Simulation summary

[DFT (r2SCAN)] CuRh2Te4 (Fd-3m): K0 = 82 GPa
[OFR2] L12 Co3Ta (Pm-3m): formation energy = -0.24 eV per atom
[r²SCAN+rVV10] wurtzite GaAs (P63mc): volume per atom = 22.5 A^3/atom; vs experiment: GaAs (F-43m): volume = 22.59 Å³/atom (diffraction)
[DFT (r2SCAN)] NaAuGe (Imm2): formation energy = -0.34 eV per atom
[hybrid DFT (HSE06)] Bi7O28Si8Ta (P1): computed minimum direct energy gap = 2.45 eV
[DFT (r2SCAN)] CuLaSe2 (P3m1), elements: metals: ΔE for the lowest-energy site swap of two unlike atoms = 0.61 eV
[r²SCAN+rVV10] Lu2O2S (P-3m1): rigidity modulus = 78 GPa, Young modulus = 198 GPa
[hybrid DFT (HSE06)] ordered In0.5Al0.5N (P3m1): computed minimum direct energy gap = 2.11 eV, computed Eg (with SOC) = 2.10 eV; vs experiment: In0.5Al0.5N (alloy, wurtzite, P63mc): optical gap = 2.56 eV (film, sputtered on sapphire, degenerate n-type 10^20-10^21 cm-3, Burstein-Moss shifted)